At the DFT (PBEsol) level, alpha-Ti [P63/mmc] (-1.6% biaxial strain in the (10-10) plane) shows a density of electronic states g(E) within roughly 0.2 eV on either side of the Fermi level of 1.053 states/eV per atom and a Fermi velocity averaged over the Fermi surface of 2.642 10⁵ m/s.

At the DFT (PBEsol) level, Al₃GaO₆ [R3̄, no. 148] (+2% strain applied along the [112̄0] axis) shows a calculated smallest direct gap of 4.384 eV. In the lab, Al3GaO6 (alloy, R-3c) shows a band gap of 7.88 eV (film, XPS energy-loss onset).

According to PBE+D3(BJ), In₂SeS [Pm, no. 6] (-2% strain applied along the [100] axis) has an energy relative to the unstrained structure of 2.013 meV atom⁻¹ and a uniaxial stress σ (positive in tension) of -1.137 GPa.

According to HSE06 hybrid DFT, ScAl3O6 [Cm] (on the lattice of ScGa3O6) has a calculated smallest direct gap of 5.556 eV.